PBEsol run on GaIn3P4 on +0%-strained GaAs (cation first) finished: absolute barrier strain = 1.87 %
optB86b-vdW run on 4H-SnSe2 finished: volume per atom = 26 Å³ per atom; vs experiment: SnSe2 (P-3m1): volume 25.73 Å³/atom (diffraction)
PBEsol run on SiO2: α-quartz with 1 N and 1 O added, in charge state −2, structure 6b40b6 finished: energy referenced to the starting point = -0.60 eV
ΔSCF r2SCAN with Berry-phase dipoles run on neutral OV center in 3C-SiC under (+0.8, +0.8, 0)% strain finished: Stark-effect dipole Δp_z = -0.671 D
PBEsol run on ErZrOs2 in P4/mmm, no. 123 finished: density = 14.93 g/cm^3, DOS at the Fermi level = 0.44 per eV per atom
r2SCAN+rVV10 run on Sr2BiI in R-3m finished: density = 5.27 g/cm^3, decomposition energy (negative if stable) = 14 meV per atom, cohesive energy of the solid = 3.44 eV atom⁻¹
vdW-DF3-opt2 run on BiICl2 in P-1, no. 2 finished: volume per atom = 35 Å³ per atom
r2SCAN run on CuGa in C2/m, no. 12 finished: net magnetization = 0.0 μB per atom